{"formula": "B1 zinc monoxide", "case": "+1.5% uniaxial strain parallel to [001]", "expt.": "unstrained ZnO (P63mc): volume 11.90 Å³/atom (293 K, diffraction)", "xc": "DFT (r2SCAN)", "volume [Å³ per atom]": 9.8}
{"formula": "LiCdBr3", "sg": "C2/m, No. 12", "xc": "r2SCAN+D3(BJ)", "volume [Å³ per atom]": 29.0}
{"formula": "Ti6MnCo", "sg": "Pmmm", "xc": "DFT (PBEsol)", "volume [Å³ per atom]": 14.5}
{"formula": "Ba2SrO3", "sg": "C2/m, No. 12", "case": "ordered C2 structure", "xc": "DFT (LDA)", "volume [Å³ per atom]": 18.9}
{"formula": "Mn3Co4Al", "sg": "Cmcm, No. 63", "xc": "DFT (PBEsol)", "volume [Å³ per atom]": 11.1}
{"formula": "HfMo4N4", "sg": "I4/m, No. 87", "xc": "DFT (PBEsol)", "volume [Å³ per atom]": 10.8}
{"formula": "IrCu", "sg": "I41/amd", "xc": "hybrid DFT (HSE06)", "volume [Å³ per atom]": 13.0}
{"formula": "Fe5Pt2", "sg": "C2/m, No. 12", "xc": "DFT (PBEsol)", "volume [Å³ per atom]": 12.5}